Simulation summary

Formula  Space group  Case  Theory  Remark  Result  experiment
NbW$_{3}$VC$_{5}$  No. 156  -  r2SCAN  -  phonon resistivity ρ$_{ph}$ perpendicular to c at T = 300 K 41.86 μΩ-cm; c-axis resistivity due to electron-phonon scattering at 300 K 248.9 μΩ-cm; e-ph coupling constant 0.861; mean free path l$_{e}$ of conduction electrons at 300 K 3.915 nm  -
VNO  No. 109  -  HSE06  -  computed minimum direct energy gap 1.566 eV; hole effective mass (harmonic mean over directions) 0.464 m_0  -
BaO$_{3}$  No. 41  at 7.5 GPa  HSE06  -  lowest optical phonon frequency at Γ (imaginary shown as negative) -29.68 cm^-1  -
Sc$_{2}$SbTe  No. 123  -  PBEsol  -  electronic density of states near the Fermi level (within about 0.2 eV) 0.487 states/eV per atom; mean Fermi speed 5.445 10⁵ m/s; isotropic shear modulus μ (Hill approximation) 39.38 GPa; Hill-averaged Young's modulus 99.90 GPa; elastic stiffness constant C$_{11}$ 119.5 GPa; elastic stiffness constant C$_{12}$ 74.70 GPa  -
KLi$_{2}$BN$_{2}$  No. 139  -  PBEsol  -  bulk modulus 59 GPa  -
InB3P2As2  Cm  -  GFN1-xTB (tight binding)  without LO-TO splitting  maximum zone-center phonon frequency (no LO-TO splitting) 711 cm^-1  -
Ag2In  Cmcm  -  r2SCAN  -  electronic density of states near the Fermi level (within about 0.4 eV) 0.277 states/eV per atom  -
L21 NbRu$_{2}$Al  -  +0.8% uniaxial strain along [001]  rMS-RPBEl  -  electronic density of states near the Fermi level (within about 0.2 eV) 0.053 states/eV per atom; E$_{strained}$ − E$_{unstrained}$ 0.935 meV atom⁻¹; stress along the uniaxial loading direction (positive for tension) 2.777 GPa  -
Cd2AuZn3  R-3m  -  LDA  -  electronic density of states near the Fermi level (within about 0.2 eV) 0.238 states/eV per atom  -
CrAl  No. 221  -  HSEsol  not the ground state  computed bandgap energy 0.0 eV  -
Ag  No. 166  -  PET-MAD-S 1.6 (machine-learned potential)  -  average volume per atom 17 A^3/atom  Ag (Fm-3m): volume 16.87 Å³/atom (diffraction)
GaBiIn$_{2}$S$_{6}$  No. 8  -  HSE06+D3(BJ)  -  average volume per atom 23 A^3/atom  -